Computed values

Crystal; Space group; Case; Method; Remark; Result; experiment
potassium nitride KN3; No. 12; -; DFT-r2SCAN; -; volume 17 Å³ per atom; KN3 (I4/mcm): volume = 16.62 Å³/atom (diffraction)
manganese iron arsenide MnFe2As3; No. 194; -; DFT-r2SCAN; -; volume 16 Å³ per atom; -
Zr-Rh-Ir-Bi compound Zr3Rh2IrBi3; No. 44; -; r2SCAN+rVV10; -; volume 22 Å³ per atom; -
CdSe; Fm-3m; -; DFT-r2SCAN; -; volume 23 Å³ per atom; CdSe (P63mc): volume = 28.05 Å³/atom (diffraction)
titanium tantalum aluminum boride TiTaAlB6; No. 187; -; DFT-PBE; -; "density 6.79 g/cm³; energy above competing phases 30 meV/atom; cohesive energy 6.62 eV/atom; states at Fermi level 0.18 per eV per atom"; -
samarium manganese boride SmMnB2; No. 62; spin polarisation off; DFT-r2SCAN; -; bulk modulus 169 GPa; -
Ba2CuTeO6; No. 12; -; DFT-r2SCAN; -; formation energy -2.0 eV per atom; -
zinc telluride ZnTe; No. 194; -; DFT-PBE; -; net magnetic moment 0.0 μB per atom; -
Ta-W compound TaW2; No. 139; -; DFT-PBE; -; volume 17 Å³ per atom; -
Li-Ba-Ca compound Li12BaCa4; No. 187; -; DFT-r2SCAN; -; volume 30 Å³ per atom; -
lithium barium antimonide Li5Ba2Sb3; No. 160; -; HSEsol; -; calculated band gap 1.2 eV; -
6H-RbMnCl3; -; -; r2SCAN+U; -; formation energy -1.9 eV per atom; formation enthalpy = -224.7 kcal/mol (hexagonal, hexagonal BaTiO3 type, 298 K, solution calorimetry)
DyAgGe; P-62m; -; DFT-r2SCAN; 4f moments left out; net magnetic moment 0.0 μB per atom; -
Y2InAs; I41/amd; -; DFT-r2SCAN; -; net magnetic moment 0.0 μB per atom; -
magnesium cadmium sulfide MgCdS2; No. 216; -; r2SCAN+rVV10; -; "density 3.51 g/cm³; energy above competing phases 34 meV/atom; cohesive energy 3.53 eV/atom"; -
La-Au-Sn compound LaAuSn; No. 194; -; DFT-r2SCAN; -; formation energy -0.9 eV per atom; -
tantalum niobium sulfide TaNbS; No. 129; -; r2SCAN+rVV10; -; "density 9.97 g/cm³; states at Fermi level 0.545 per eV per atom"; -
Mg(SO3F)2·2H2O; No. 14; -; evGW0 from r2SCAN; -; least direct gap by evGW0 10.88 eV; -
LuB3O6; Ibam; -; GW (G₀W₀@r2SCAN); -; calculated band gap 8.0 eV; -
La-Ti-Be compound LaTi2Be9; No. 166; -; DFT-PBE; -; "density 3.68 g/cm³; energy above competing phases 149 meV/atom; cohesive energy 4.07 eV/atom; states at Fermi level 0.49 per eV per atom"; -
LuScS3; Pnma; -; DFT-HSE06; -; calculated least direct gap 2.98 eV; -
CoCl2·2H2O; No. 71; -; DFT-r2SCAN; -; volume 12 Å³ per atom; CoH4Cl2O2 (C2/m): volume = 12.24 Å³/atom (298 K, diffraction)
LiBaSi2BO7; No. 5; -; DFT-r2SCAN; -; formation energy -3.0 eV per atom; -
rubidium tantalum telluride Rb3TaTe4; No. 36; -; DFT-PBE; -; volume 45 Å³ per atom; -